According to HSE06@PBE, ordered In0.5Al0.5P (010) [Cm] (10.0 Å film) has a calculated Eg (direct) of 2.543 eV. Experiment gives In0.5Al0.5P (alloy, F-43m) a smallest direct gap of 2.69 eV (film, 5 K). According to PBE+U, Li2Zn2PAs [R3m] (remark: doubtful) has a conduction-band effective mass of 0.11 m_0. At the GGA-PBEsol level, V_Pb⁰ (site 1 of 3) in ordered PbS0.8Se0.2 [C2/m] (30-atom cell) shows an avg. 1NN radial relaxation around the defect (+ outward, − inward) of 0.082 Å and a maximum host-atom displacement of 0.141 Å. According to r²SCAN, Ti3Pb [P6_3/mmc] has a cell length a of 5.956 Å, a c-axis lattice parameter of 4.801 Å, a crystal density of 7.899 g/cm3, a ⟨dNN⟩ of 2.914 Å and a minimum atomic pair distance r_min of 2.893 Å. At the vdW-DF-C09 level, the (001) surface of Ni3In2Bi2 [C2/m] (10.2 Å film) shows an average DOS within approximately ±0.2 eV of the Fermi level of 0.643 states/eV per atom. At the r²SCAN level, ScIn2Cu3O6 (010) [C2/m] (14.8 Å film) shows an electron affinity (EA) of 3.44 eV. At the r²SCAN level, ordered Cs0.5K0.5F (110) [P4/mmm] (8.6 Å film) shows a ⟨dNN⟩ of 2.738 Å, a slab thickness between the outermost nuclei of 6.103 Å and a minimum atomic pair distance r_min of 2.581 Å. According to PBE+D3(BJ), NbW3S4Se4 [P3m1] has an average DOS within approximately ±0.4 eV of the Fermi level of 0.212 states/eV per atom. At the LDA level, S_Ta⁰ in TaWS4 [P-3m1] (36-atom cell) shows an average DOS within approximately ±0.4 eV of the Fermi level of 0.282 states/eV per atom. According to r²SCAN, CoPt (11-20) [R-3m] (9.3 Å film) has a magnetic moment per atom of 1.15 μ_B/atom. According to GGA-PBE, B27 titanium monosilicide (010) (3.6 Å film) has a surface energy of 1.94 J/m2. According to r2SCAN+rVV10, HfZrSi2O8 [I-4] (remark: doubtful: it includes the strain energy of another functional's geometry) has a heat of formation of -3.44 eV/atom. According to GGA-PBEsol, As substituting for Se in HgSe [R3m] (under -1.2% of biaxial strain in the (111) plane, 1 in 16) has a cell length a of 4.294 Å, a c-axis lattice parameter of 10.72 Å, a mean distance between the dopant and its 4 nearest neighbours of 2.546 Å and a per-atom volume change ΔV/V0 of -0.223 %. At the rSCAN level, Ga3AsSb2 (100) [I-4m2] (6.3 Å film) shows a valence band maximum below the vacuum level of 4.83 eV. According to GGA-PBEsol, FeSi-type ruthenium monosilicide (001) (9.4 Å film) has an E_vac − EF of 4.70 eV. According to AM05, V5S4 (110) [I4/m] (12.5 Å film) has an E_vac − EF of 3.46 eV. According to GGA-PBE, GeSi2C2Sn (11-20) [P3m1] (7.1 Å film) has a valence band maximum below the vacuum level of 4.34 eV. At the LDA level, a (110)-oriented surface of indium phosphide (InP) (10.5 Å film) shows a valence band maximum below the vacuum level of 5.36 eV. Experimentally, it has an ionisation energy of 5.69 eV ((110) face, photoelectric threshold). At the GGA-PBE level, Fe4Co6MnNi5 [Fmmm] shows an avg. distance from Mn to its 12 NNs of 2.529 Å. According to GGA-PBEsol, Si_C⁰ in GeSi4C [P3m1] (24-atom cell, from the pure elements) has a formation energy of -1.67 eV. According to SCAN, HfPt2S6 [P-31m] has a conduction-band effective mass of 1.10 m_0. At the PET-OMat-S (machine-learned potential) level, GaAl5As2P4 [Cm] shows a heat of formation of -0.24 eV/atom. According to GGA-PBE, Ga2AlP2As [Imm2] has a calculated largest eigenvalue gap in the neighborhood of the Fermi level of 1.564 eV and a calculated E_gap (HOMO-LUMO) of 1.564 eV. According to r²SCAN, a (100)-oriented surface of silica (SiO2) [Pna2_1] (10.2 Å film) (remark: doubtful: it includes the strain energy of another functional's geometry) has a surface energy of 2.18 J/m2. Measurements on SiO2 (amorphous) find a mean surface energy of 0.26 J/m² (296 K, total surface energy (enthalpy), heat of solution).